{"compound": "MgCd2HgTe4", "space_group": "P-42m, tetragonal", "system": "at 3 GPa", "method": "r2SCAN", "remark": "without LO-TO splitting", "highest Γ-point phonon frequency [cm⁻¹]": 275}
{"compound": "ZrTi2CuN", "space_group": "P4/mmm, tetragonal", "method": "PBEsol", "remark": "without LO-TO splitting", "highest Γ-point phonon frequency [cm⁻¹]": 694}
{"compound": "InBiO4", "space_group": "Cmmm, orthorhombic", "method": "LDA", "remark": "without LO-TO splitting", "highest Γ-point phonon frequency [cm⁻¹]": 658}
{"compound": "InGaY4Sb6", "space_group": "Cm, monoclinic", "method": "MACE-MPA-0 (machine-learned potential)", "remark": "without LO-TO splitting", "highest Γ-point phonon frequency [cm⁻¹]": 170}
{"compound": "IrPtSn4", "space_group": "P4/mmm, tetragonal", "system": "-0.8% biaxial strain in the (001) plane", "method": "PBEsol", "remark": "without LO-TO splitting", "highest Γ-point phonon frequency [cm⁻¹]": 185}
{"compound": "Ag2Ga3", "space_group": "P-3m1, trigonal", "method": "r2SCAN", "remark": "without LO-TO splitting", "highest Γ-point phonon frequency [cm⁻¹]": 166}
{"compound": "ordered Sr1.75Ca0.25As", "space_group": "R3m, rhombohedral", "system": "on the lattice of Sr7CaP4", "method": "PET-MAD-S 1.6 (machine-learned potential)", "remark": "without LO-TO splitting", "highest Γ-point phonon frequency [cm⁻¹]": 199}
{"compound": "ordered Ga0.5Al0.5As", "space_group": "R3m, rhombohedral", "method": "HSE06", "remark": "without LO-TO splitting", "highest Γ-point phonon frequency [cm⁻¹]": 380}
{"compound": "ordered Cs0.5Rb0.5Te", "space_group": "Pmc21, orthorhombic", "system": "+2% biaxial strain in the (001) plane, other dimensions held", "method": "r2SCAN", "remark": "without LO-TO splitting", "highest Γ-point phonon frequency [cm⁻¹]": 167}
{"compound": "CO2", "space_group": "P42/mnm, tetragonal", "system": "at 4 GPa", "method": "r2SCAN+D3(BJ)", "remark": "without LO-TO splitting", "highest Γ-point phonon frequency [cm⁻¹]": 2379, "expt.": "CO2 (alpha-CO2 (cubic), Pa-3): highest zone-centre phonon 2344 cm⁻¹ (film, 65 K, infrared transmission spectroscopy)"}
{"compound": "Pb3Ge7", "space_group": "R3m, rhombohedral", "method": "r2SCAN", "remark": "without LO-TO splitting", "highest Γ-point phonon frequency [cm⁻¹]": 286}
{"compound": "MgZn3Se2Te2", "space_group": "P3m1, trigonal", "system": "at 8 GPa", "method": "CHGNet 0.3.0 (machine-learned potential)", "remark": "without LO-TO splitting", "highest Γ-point phonon frequency [cm⁻¹]": 366}